MAX-phase Zr2InN, +0.75% uniaxial strain parallel to [0001] by r2SCAN => volume 17.5 Å³ per atom
TaCo3 (Fmmm) by HSE06 (remark: doubtful) => volume 12.8 Å³ per atom [lab value: TaCo3 (Pm-3m): volume 12.36 Å³/atom (diffraction)]
ordered Ga0.25Al0.75N (R-3m) by PBEsol => volume 8.6 Å³ per atom
TaIr5 (Cmmm), +1.5% equibiaxial strain in (001) by mBEEF => volume 14.3 Å³ per atom